Simulation summary

We ran GGA-PBE on Cs3F6Sb (Fm-3m) and found that its V/N is 26 Å³ per atom.
We ran r2SCAN+U on CrFeO8V2 (Pmma) and found that its magnetization M is 0.0 Bohr magnetons per atom.
We ran r²SCAN on PdScO2 (P63/mmc) and found that its ΔHf is -2.4 eV per atom.
When Cl2O3Ti2 (I2_13) is calculated with r²SCAN, the theoretical density is 1.67 g cm⁻³, the decomposition energy ΔEd (compound minus competing phases) is 77 meV per atom and the crystal binding energy relative to isolated atoms is 5.64 eV per atom.
We ran r2SCAN+U on Cr2FO3 (Pc) and found that its ΔHf is -2.3 eV per atom.
When HgLi2O2 (R-3m) is calculated with r²SCAN, the ΔHf is -1.4 eV per atom.
When MoN3Ta2 (P6_3/mmc) is calculated with GGA-PBE, the shear modulus is 242.6 GPa and the elastic modulus is 587 GPa.
We ran r2SCAN+rVV10 on Au3K3P2 (R-3m) and found that its V/N is 26 Å³ per atom.
As measured, CdSO4 (Pmn21) has a volume of 12.12 Å³/atom (diffraction). We ran HSE on CdSO4 (Cmcm) and found that its V/N is 13 Å³ per atom.
We ran r²SCAN on picotpaulite (Fe2S3Tl) and found that its magnetization M is 0.0 Bohr magnetons per atom.
When potassium trichloronickelate(II) (Pnma) is calculated with a study of an altermagnet's splitting in HSE06 (with r2SCAN+U+rVV10's k-mesh correction) (remark: from a coarse k-mesh), the HSE06-calculated average altermagnetic (AM) splitting of opposite-spin bands is 0.010 eV.
We ran r2SCAN with independent particles and HSE06's gap, where absorption reaches 1 per μm on I2PSr2 (C2/m) (gap: HSE06, wavelength: 589, thickness: 500) (remark: by direct transitions alone, 0.04 eV above the indirect gap) and found that its E(α = 1 μm⁻¹) is 1.78 eV.
When B4NScY2 (R3m) is calculated with r²SCAN, the theoretical density is 4.87 g cm⁻³, the decomposition energy ΔEd (compound minus competing phases) is 72 meV per atom, the crystal binding energy relative to isolated atoms is 6.22 eV per atom and the DOS at the Fermi level is 0.24 per eV per atom.
We ran r²SCAN on MoNiP (Pnma) and found that its magnetization M is 0.0 Bohr magnetons per atom.
When BeO (bromellite, P63mc) is measured, the formation enthalpy is -598.7 kJ/mol (298 K). When beryllium monoxide (Cmc2_1) is calculated with HSE, the ΔHf is -2.8 eV per atom.
When Cr2O6Y (P-31m) is calculated with r²SCAN, the theoretical density is 4.74 g cm⁻³, the decomposition energy ΔEd (compound minus competing phases) is 89 meV per atom, the crystal binding energy relative to isolated atoms is 5.66 eV per atom and the DOS at the Fermi level is 0.28 per eV per atom.
We ran GGA-PBE on BaFRhS (P4/nmm) and found that its maximum local magnetic moment is 0.72 μ_B, its magnetization is 0.15 T, its modulus of the electron spin polarization P(EF) is 40 % and its energy by which FM order is favored over the best competing order is 0.0 meV per magnetic atom.
We ran GGA-PBE on OSc4 (Pm-3m) and found that its magnetization M is 0.3 Bohr magnetons per atom.
When Ca5Sb4 (Cmce) is calculated with r2SCAN+rVV10, the magnetization M is 0.0 Bohr magnetons per atom.
We ran a learned potential, which relaxed it where DFT didn't on CuHfPt2 (P4/mmm) and found that its relaxed volume (MLIP only) is 15.33 Å³ per atom, its MLIP formation energy of the MLIP-relaxed structure is -0.753 eV per atom and its distance to the convex hull for the structure optimised solely with a machine-learnt potential is 144 meV per atom.
When NSOF5 (P-1) is calculated with r2SCAN+D4, the theoretical density is 2.29 g cm⁻³.
When Bi4Pr3Pt3 (I-43d) (compare: mixture) is calculated with GGA-PBEsol (remark: 4f levels left out), the PBEsol equilibrium volume is 25.43 Å³ per atom and the energy of formation ΔEf (GGA-PBEsol) is -0.859 eV per atom.
We ran HSE on CaNScTe (P4/nmm) and found that its ΔHf is -1.6 eV per atom.
We ran r2SCAN+rVV10 on vanadyl molybdate (P4/n) and found that its ΔHf is -2.3 eV per atom.